DFT results

compound, space group, system, method, formation energy per atom [eV atom⁻¹], expt.
AgZnAlTe3, Cm, -, r2SCAN+rVV10, -0.43, -
Al7O9, P-3, -, DFT (r2SCAN), -2.98, -
Ga4Sn3O12, C2/m, -, hybrid DFT (HSE06), -1.82, -
Hf4Pb2C3, P-3m1, -, DFT (r2SCAN), -0.77, -
Fe5Al8, R-3m, -, DFT (r2SCAN), -0.20, -
Al8Cr3Te16, P-3m1, -, r2SCAN+rVV10, -0.48, -
Y6Al3O, Cmc21, -, DFT (r2SCAN), -0.86, -
Sr5Sn2O9, P42/mnm, -, DFT (r2SCAN), -2.66, -
BiRu3O9, R-3, -, r2SCAN+rVV10, -1.12, -
wurtzite MgTe, P63mc, -, r2SCAN+rVV10, -1.03, "formation enthalpy = -208 kJ/mol, or -1.08 eV/atom (powder, tabulated experimental enthalpy)"
CsNiV3O9, P-6c2, -, DFT (r2SCAN), -2.37, -
BaO, P-6m2, -, DFT (r2SCAN), -2.64, "BaO (cubic, Fm-3m): formation enthalpy = -558.1 kJ/mol (293 K)"
SnV2Br6, C2/m, -, r2SCAN+rVV10, -1.05, -
CuBe3AlO5, P63mc, -, DFT (PBEsol), -2.53, -
In2O3, P-3m1, no spin, r2SCAN+rVV10, -1.65, In2O3 (Ia-3): formation enthalpy = -221.3 kcal/mol (298 K)
Tl2Ba2O3, R-3m, -, r2SCAN+rVV10, -1.91, -